vdW-DF gives KRuO₃ (potassium ruthenium oxide) (P2₁/c) (biaxially strained by +1% in the (001) plane) (remark: doubtful: the k-mesh, or the interpolation on it, may be too coarse) a magnetic moment of 0.05 μB/atom.
GGA-PBEsol predicts that intermetallic Fe₈Pt₆CoPd (P1̄) (at 10 GPa) has a density of states within about 0.4 eV of the Fermi level of 0.905 states/eV per atom, a spin polarisation near the Fermi level of -15.14 % and a largest spin moment on one atom of 2.808 μB.
TM gives mawsonite (SnFe₂Cu₆S₈) (remark: not the ground state) a theoretical band gap of 0.00 eV.
r²SCAN predicts that intermetallic La₅Sn₄ (C2/m) has a mean distance from the Sn site to its first shell of neighbours of 3.082 Å.
rev-vdW-DF2 gives NbHf₂Se₃Te₃ (P3m1) (biaxially strained by -1% in the (0001) plane) a theoretical band gap of 0.00 eV.
WC predicts that Ta₃CrW₂C₃ (tantalum chromium tungsten carbide) (P3m1) (remark: doubtful: it includes the strain energy of another functional's geometry) has a formation energy of -0.38 eV/atom.
HSE predicts that Na2SeS (P63mc) (+0.8% biaxial strain in the (10-10) plane) has an electron effective mass of 0.42 m_e.
r2SCAN+SOC gives Li₃TaO₄ (lithium tantalum oxide) (I4̄3m) a volume of 9.3 Å³/atom. In the lab, Li3TaO4 (C2/c) shows a volume of 9.43 Å³/atom (293 K, diffraction).